Simulation summary

At the PET-MAD-S 1.6 (machine-learned potential) level, tetragonal LaC₂ shows a V/N of 17.2 Å^3/atom. As measured, it has a volume of 16.95 Å³/atom (diffraction).